compound, space group, expt., functional, atomic volume [A^3/atom]
ZnFeO(PO4), Cc, -, r²SCAN+U, 11.6
BaRuO3, P3m1, BaRuO3 (R-3m): volume = 13.78 Å³/atom (diffraction), r²SCAN, 14.6
Th2O(PO4)2, Cmce, -, r²SCAN, 16.6
SiO2, Cmc21, "volume = 16.90 Å³/atom (150 K, diffraction)", r²SCAN, 17.1
AgCdGaTe3, Cm, -, r²SCAN+rVV10, 31.7
Nb3O7F, Cm, -, r²SCAN, 12.3
MgBe2As2, P-3m1, -, r²SCAN, 15.9
K3V5O14 (potassium pentavanadate), P31m, "volume = 14.72 Å³/atom (100 K, diffraction)", r²SCAN, 14.9
Sr2AgF6, Cmce, -, r²SCAN, 15.7
Zn2AlCr3S8, R-3m, -, r²SCAN, 17.9
Y3GeO7, C222_1, -, r²SCAN, 12.6
Al5Sb3Te3, Pmm2, -, r²SCAN+rVV10, 30.6
α-Eu2GeS4, -, Eu2GeS4 (P21/m): volume = 24.56 Å³/atom (diffraction), r²SCAN, 24.6
BaMnF5, P2_12_12_1, volume = 14.30 Å³/atom (diffraction), r²SCAN+U, 14.2
Cs4CaMg3F12, R-3m, "volume = 16.65 Å³/atom (293 K, diffraction)", r²SCAN, 16.8
BaMn(AsO4)2, C2/m, -, r²SCAN+U, 14.0
PbFCl-type zirconium oxysulfide, -, ZrOS (P213): volume = 15.40 Å³/atom (diffraction), r²SCAN, 13.8
Nb2CS MAX phase, -, -, r²SCAN, 13.8
Cd4Al6MoO16, I-43m, -, r²SCAN, 14.5
Nb2Se3, P2_1/m, volume = 20.02 Å³/atom (diffraction), r²SCAN, 20.6
Ba2CuO4, I4/mmm, -, r²SCAN, 14.8
In2Te3 (indium(III) telluride), Cc, In2Te3 (F-43m): volume = 35.18 Å³/atom (diffraction), r²SCAN+rVV10, 36.1
BaS (barium sulfide), Pm-3m, BaS (Fm-3m): volume = 32.58 Å³/atom (diffraction), r²SCAN+rVV10, 27.7
Sc2MoO6, P42/mnm, -, r²SCAN, 11.7